{"compound": "Ba2LuPO6", "space_group": "Fm-3m", "method": "r2SCAN", "mean atomic volume [Å³ per atom]": 13}
{"compound": "IrCoAl2", "space_group": "Fm-3m", "method": "r2SCAN+rVV10", "mean atomic volume [Å³ per atom]": 12}
{"compound": "CdWN2", "space_group": "P63/mmc", "method": "PET-OMAD-S (machine-learned potential)", "mean atomic volume [Å³ per atom]": 11}
{"compound": "Ba2MgCd3Ge4", "space_group": "C222", "system": "under biaxial strain of -0.5% in the (001) plane", "method": "PET-OMAD-S (machine-learned potential)", "mean atomic volume [Å³ per atom]": 24}
{"compound": "Cs2KZrOF5", "space_group": "I4mm", "method": "SevenNet-l3i5 (machine-learned potential)", "mean atomic volume [Å³ per atom]": 21}
{"compound": "Sc2PdAg", "space_group": "P4/mmm", "method": "BEEF-vdW", "mean atomic volume [Å³ per atom]": 20}
{"compound": "GaI2", "space_group": "C2/m", "method": "HSE06+D3(BJ)", "mean atomic volume [Å³ per atom]": 39, "observed": "GaI2 (R3c): volume = 39.97 Å³/atom (diffraction)"}
{"compound": "CaCuAl", "space_group": "P-62m", "method": "HISS", "mean atomic volume [Å³ per atom]": 20}
{"compound": "VRu2Zn", "space_group": "P4/mmm", "system": "[110] axis strained uniaxially by -1.5%", "method": "vdW-DF-cx", "mean atomic volume [Å³ per atom]": 13}
{"compound": "ScAu3Al2", "space_group": "P4/mmm", "method": "PBEsol", "mean atomic volume [Å³ per atom]": 17}
{"compound": "CdTe", "system": "[001] axis strained uniaxially by +3%", "method": "PBEsol+D3(BJ)", "mean atomic volume [Å³ per atom]": 33, "observed": "unstrained CdTe (F-43m): volume = 34.01 Å³/atom (diffraction)"}
{"compound": "PbHgS2", "space_group": "P3m1", "method": "LDA", "mean atomic volume [Å³ per atom]": 28}